DFT-r2SCAN gives trigonal NaTaTeO6 (No. 163) a mean atomic volume of 13.5 Å³ per atom.
DFT-r2SCAN gives monoclinic La3Ag4In7 (No. 12) a mean atomic volume of 24.7 Å³ per atom.
DFT-r2SCAN predicts that orthorhombic LiSr3Cd (No. 63) has a mean atomic volume of 39.0 Å³ per atom.
r²SCAN+rVV10 predicts that triclinic C16H20CoMo6N6O22 (No. 2) has a mean atomic volume of 10.2 Å³ per atom.
DFT-r2SCAN gives tetragonal LiNb3Rh4Bi4 (No. 121) a mean atomic volume of 20.6 Å³ per atom.
r²SCAN+U gives Tl3Zn2NiF9 (P-3m1) a mean atomic volume of 13.9 Å³ per atom.
r²SCAN+rVV10 predicts that TlAuBr2Cl2 (C2/c) has a mean atomic volume of 28.6 Å³ per atom.
r²SCAN+rVV10 predicts that monoclinic Tl2LaTbSe4 (No. 10) has a mean atomic volume of 30.2 Å³ per atom.
DFT-r2SCAN predicts that monoclinic NaLa2PtO6 (No. 14) has a mean atomic volume of 13.4 Å³ per atom.
r²SCAN+U predicts that tetragonal LiGaV4O8 (No. 82) has a mean atomic volume of 10.3 Å³ per atom.
DFT-r2SCAN predicts that CsCuF6 (R-3m) has a mean atomic volume of 17.2 Å³ per atom.
r²SCAN+U gives tetragonal Nd4Ni3O8 (No. 139) a mean atomic volume of 13.2 Å³ per atom. In experiments on it, the volume is 12.92 Å³/atom (diffraction).
DFT-r2SCAN gives monoclinic Ag2Au2Zn5 (No. 12) a mean atomic volume of 15.9 Å³ per atom.
r²SCAN+rVV10 predicts that trigonal Nb3SIBr3Cl3 (No. 156) has a mean atomic volume of 25.0 Å³ per atom.
r²SCAN+rVV10 gives monoclinic In2ZrBr6 (No. 14) a mean atomic volume of 31.9 Å³ per atom.
r²SCAN+U gives rhombohedral Na2BaMnF6 (No. 146) a mean atomic volume of 15.0 Å³ per atom.
DFT-r2SCAN predicts that cubic LiMgRhH6 (No. 215) has a mean atomic volume of 8.0 Å³ per atom.
r²SCAN+rVV10 predicts that monoclinic Rb2NbBr8 (No. 12) has a mean atomic volume of 39.2 Å³ per atom.
DFT-r2SCAN predicts that tetragonal Hf9TiIn2 (No. 123) has a mean atomic volume of 21.4 Å³ per atom.
DFT-r2SCAN predicts that orthorhombic Ti2NiIr (No. 69) has a mean atomic volume of 14.3 Å³ per atom.
DFT-r2SCAN predicts that tetragonal Sc2MgCu (No. 123) has a mean atomic volume of 20.4 Å³ per atom.
DFT-r2SCAN predicts that tetragonal Sr2Zn5Ga3 (No. 115) has a mean atomic volume of 20.2 Å³ per atom.
DFT-r2SCAN gives Zr3MnNi8 (R3m) a mean atomic volume of 13.3 Å³ per atom.
DFT-r2SCAN gives orthorhombic La12Ni5Al (No. 71) a mean atomic volume of 28.6 Å³ per atom.
DFT-r2SCAN predicts that Hf5CuSn3 (P63/mcm) has a mean atomic volume of 20.4 Å³ per atom.
DFT-r2SCAN predicts that La5Pd2Ge5 (C2/m) has a mean atomic volume of 25.4 Å³ per atom.
DFT-r2SCAN predicts that orthorhombic Ba2Pd5As3 (No. 72) has a mean atomic volume of 21.2 Å³ per atom.
r²SCAN+rVV10 predicts that orthorhombic CoTa2S5 (No. 63) has a mean atomic volume of 19.6 Å³ per atom.
r²SCAN+U predicts that trigonal Ba2MnF6 (No. 164) has a mean atomic volume of 15.1 Å³ per atom.
DFT-r2SCAN gives monoclinic Ag3CuF6 (No. 14) a mean atomic volume of 13.4 Å³ per atom.
r²SCAN+rVV10 gives monoclinic RbAgBaBr4 (No. 11) a mean atomic volume of 34.2 Å³ per atom.
r²SCAN+rVV10 gives ErSb (Pm-3m) a mean atomic volume of 26.1 Å³ per atom. As measured, ErSb (Fm-3m) has a volume of 28.46 Å³/atom (diffraction).